First-principles data

CaSrHf2O6 (#123)
functional: HSE06@PBE
calculated minimum direct energy gap: 5.646 eV

ordered Si0.5Ge0.5 (#156), +2% biaxial strain in the (10-10) plane
functional: GW (G₀W₀@LDA)
calculated minimum direct energy gap: 1.020 eV

Ga7P6As (#44), -2% uniaxial strain along [100]
functional: LDA
calculated minimum direct energy gap: 1.190 eV

Se5Te (#5)
functional: PBE+rVV10L
calculated minimum direct energy gap: 0.355 eV

ordered Ga0.5Al0.5As (#21)
functional: HSE06
calculated minimum direct energy gap: 1.746 eV

Li5F3Cl2 (R-3m), at 6 GPa
functional: HSE06
calculated minimum direct energy gap: 6.413 eV

GaAlO3 (R3c), +0.75% biaxial strain in the (0001) plane
functional: GGA-PBEsol
calculated minimum direct energy gap: 3.874 eV
experiment: GaAlO3 (alloy, R-3c): band gap = 6.45 eV (film, XPS energy-loss onset)

ordered InSe0.25S0.75 (#156)
functional: HSE06@PBE
calculated minimum direct energy gap: 1.353 eV

ordered WS1.5Te0.5 (#156)
functional: GGA-PBE
calculated minimum direct energy gap: 0.852 eV

Li2Pd4BiAsO8 (P4mm)
functional: PW91
calculated minimum direct energy gap: 0.786 eV

c-boron nitride
functional: GW (G₀W₀@PBEsol)
calculated minimum direct energy gap: 11.06 eV
experiment: BN (hexagonal (h-BN), P63/mmc): smallest direct gap = 6.4 eV (film, 300 K, photocurrent spectroscopy)

CZGeSe (#82), -4.5% biaxial strain in the (100) plane, other dimensions held
functional: HSE06
calculated minimum direct energy gap: 1.415 eV
experiment: unstrained Cu2ZnGeSe4 (I-4): band gap = 1.38 eV (powder, diffuse reflectance)

InAlPSb (#115), -1% uniaxial strain along [100]
functional: GGA-PBEsol
remark: doubtful: the gap is so narrow that the bands may be crossed or inverted
calculated minimum direct energy gap: 0.081 eV

InGa2Al3As6 (#6)
functional: HSE06@PBE
calculated minimum direct energy gap: 1.632 eV

GaAl2PAs2 (#156)
functional: GLLB-SC
calculated minimum direct energy gap: 2.382 eV

rutile titanium(IV) oxide (#136), -1% uniaxial strain along [001]
functional: GW (G₀W₀@PBE)
calculated minimum direct energy gap: 3.231 eV
experiment: unstrained TiO2 (rutile, P42/mnm): smallest direct gap = 3.2 eV